* Cd2Zn3O5 in R3m: DFT (PBE) (remark: doubtful: the gap is so narrow that the bands may be crossed or inverted) theoretical energy band gap 0.03 eV [observed: Cd0.4Zn0.6O (alloy, wurtzite, P63mc): optical gap 2.95 eV (direct, electrodeposited polycrystalline film, optical transmission)]
* ordered PbS0.75Se0.25 in R-3m, rhombohedral, [0001] axis strained uniaxially by -0.8%: DFT (PBEsol) (remark: doubtful: the gap is so narrow that the bands may be crossed or inverted) theoretical energy band gap 0.09 eV
* Al1 Ga1 In1 P3 in Cm, monoclinic, under 2 GPa: GW (G0W0@PBE) theoretical energy band gap 2.16 eV
* Ga3 Pb5 in Pmmm, orthorhombic: DFT (PBEsol) theoretical energy band gap 0.00 eV
* Al3 As2 P1 in Imm2, orthorhombic, [100] axis strained uniaxially by +1%: revPBE theoretical energy band gap 1.56 eV
* Ga2 Ge1 Te4 in R-3m, rhombohedral, under 3 GPa: rSCAN theoretical energy band gap 0.00 eV
* O2 Ti1 in P3221, trigonal: PBEsol0 theoretical energy band gap 5.69 eV [observed: O2 Ti1 (TiO2(B)): band gap 3.0 eV (n-type)]
* I3 In1 in P21/c, monoclinic, under biaxial strain of -1.5% in the (001) plane: HSE06@PBE theoretical energy band gap 3.01 eV [observed: I3 In1 (P21/c): optical gap 2.71 eV (from a Tauc plot for indirect transitions, at an unstated temperature, by diffuse reflectance, on a powder)]
* N2 Si1 Zn1 in P3m1, trigonal, under 9 GPa: GW (G0W0@PBEsol) theoretical energy band gap 2.09 eV
* Pb3 S2 Se1 in P-3m1, trigonal: HSE06@PBE theoretical energy band gap 0.59 eV
* ordered Hf0.5Zr0.5O2 in Pc, monoclinic: HSE06@PBE theoretical energy band gap 5.94 eV
* GaAlAsSb in R3m, +2% biaxial strain in the (0001) plane: HSE06@PBE theoretical energy band gap 0.68 eV